Calculated properties

HSE06 predicts that AlB2-type ZrB2 (-2.4% [1-100] uniaxial strain, lateral dimensions fixed) has a mean density of states in a window of roughly ±0.2 eV centred on EF of 0.080 states/eV per atom, a strain energy of 11.86 meV per atom and a longitudinal stress in uniaxial tension (+) or compression (−) of -15.93 GPa.
AM05 predicts that Ti4SiGe3 [Cm] (remark: doubtful: it includes the strain energy of another functional's geometry) has a formation energy from the elements of -0.71 eV/atom.
LDA predicts that hexagonal YSi2 (under uniaxial strain of +0.8% in the [0001] direction) has a volume of 18.1 Å³ per atom. Experiment gives unstrained YSi2 (P6/mmm) a volume of 17.71 Å³/atom (diffraction).
HSE06 gives MnNiGa [P63/mmc] a computed energy gap of 0.00 eV.
r2SCAN gives In4AlPSb4 [R3m] a frequency of the lowest Γ-point optical mode (negative values denote imaginary frequencies) of 27.87 cm⁻¹.
LDA predicts that Co2B [I4/mcm] has a volume of 8.1 Å³ per atom. As measured, it has a volume of 8.85 Å³/atom (diffraction).
MACE-MPA-0 (machine-learned potential) predicts that Ba4Sc4AsP3 [I4mm] has a bulk modulus B0 of 35 GPa.
PBEsol gives Cu2HgSiS4 [I-42m] a formation energy from the elements of -0.44 eV/atom.
BEEF-vdW predicts that HfV2C3 [P-3m1] has a mean density of states in a window of roughly ±0.2 eV centred on EF of 0.401 states/eV per atom.
r2SCAN predicts that GaAs [P63/mmc] has a frequency of the lowest Γ-point optical mode (negative values denote imaginary frequencies) of 61.00 cm⁻¹.
PET-OMat-S+D3(BJ) (machine-learned potential) predicts that CdBe3SeTe3 [Amm2] has a bulk modulus B0 of 57 GPa.
r2SCAN gives In3YSb2Te6 [Cm] a bulk modulus B0 of 20 GPa.
HISS gives MnPdNi2 [P4/mmm] a net magnetization of 1.64 μB per atom.
r2SCAN predicts that scheelite ScVO4 (+1.5% biaxial (001) strain at constant perpendicular cell length) has a computed energy gap of 2.75 eV. In experiments on unstrained ScVO4 (I41/amd), the optical gap is 3.49 eV (77 K, lowest band of the luminescence excitation spectrum).
r2SCAN gives Zr4CN2O [P2/m] an e-ph coupling constant of 0.560 and a conduction-electron mean free path at 300 K of 5.935 nm.
PBEsol gives LuZr3 [P4/mmm] a formation energy from the elements of 0.07 eV/atom.
r2SCAN gives stannite-type Cu2HgSnSe4 (under uniaxial strain of +1.5% in the [110] direction) (remark: without LO-TO splitting) a highest-frequency Γ mode without LO–TO splitting of 227 cm⁻¹.
HSE06 predicts that Zr3Ir2CuAl3 [P-62m] has a mean density of states in a window of roughly ±0.2 eV centred on EF of 0.238 states/eV per atom.
PBEsol predicts that KGdTe2 [R-3m] (under uniaxial strain of +1.6% in the [0001] direction) has a net magnetization of 1.75 μB per atom.
r2SCAN gives ZrFe3Co2 [Imm2] an average distance from Fe to its 6 nearest neighbors of 2.542 angstrom.
BEEF-vdW predicts that CaYbCo4Ge4 [Cmmm] (remark: 4f levels left out) has a computed energy gap of 0.00 eV.
PBEsol predicts that WV3C4 [Amm2] (with the lattice vectors of WSi3C4) has a frequency of the lowest Γ-point optical mode (negative values denote imaginary frequencies) of 90.46 cm⁻¹.
WC gives Zr4CO [P2/m] a volume of 16.3 Å³ per atom.
PET-OMat-S (machine-learned potential) predicts that W2Pt3 [I4/mmm] has a bulk modulus B0 of 257 GPa.